Computed values

We ran WC on trigonal Cd2HgF6 [P-3m1] and found that its volume is 13.4 Å³ per atom.

We ran PBE0@PBE on NaAgGeO3 [Pmm2] and found that its theoretical smallest direct gap is 2.826 eV.

When Fe2C [Pnnm] (+3% biaxial strain in the (100) plane, other dimensions held) is calculated with DFT-PBEsol, the magnetic moment is 1.11 μB per atom. As measured, unstrained Fe2C (ε) has a saturation moment per atom of 1.15 μB.

We ran DFT-PBE on cubic caesium lead bromide and found that its volume is 43.3 Å³ per atom. When it is measured, the volume is 40.45 Å³/atom (diffraction).

When monoclinic YScSi2O7 [C2] ((001)-plane biaxial strain: +1.2%) is calculated with DFT-PBEsol, the theoretical band gap is 4.69 eV.

When Al2Zr2O7 [C2/m] is calculated with DFT-PBEsol, the hole mass (harmonic mean over directions) is 1.617 m_e.

We ran SevenNet-l3i5 (machine-learned potential) on monoclinic CsRbLi4Cl6 [C2/m] ((001)-plane biaxial strain: -0.5%) and found that its volume is 24.4 Å³ per atom.

We ran DFT-PBEsol on orthorhombic Fe6Co5Ni [Pmmm] and found that its volume is 11.0 Å³ per atom.